DFT results

Formula	Symmetry	Case	Method	Result	lab value
Sr2Mg2SiGe	P4mm	-	r2SCAN+SOC	density of states within about 0.4 eV of the Fermi level 0.081 states/eV per atom	-
TaS2	R-3m, no. 166	[11-20] axis strained uniaxially by -1%	BEEF-vdW	volume 21.2 Å³ per atom	unstrained TaS2 (Fmm2): volume = 35.06 Å³/atom (diffraction)
Rh7Co	I4/mmm, no. 139	-	r2SCAN-L	net moment 0.00 μB per atom	-
TiCoRhSi	Cmmm	-1% biaxial strain in the (001) plane	DFT-r2SCAN	longest distance from Ti to its first shell of neighbours 2.917 Å; strain normal to the (001) plane 0.675 %	-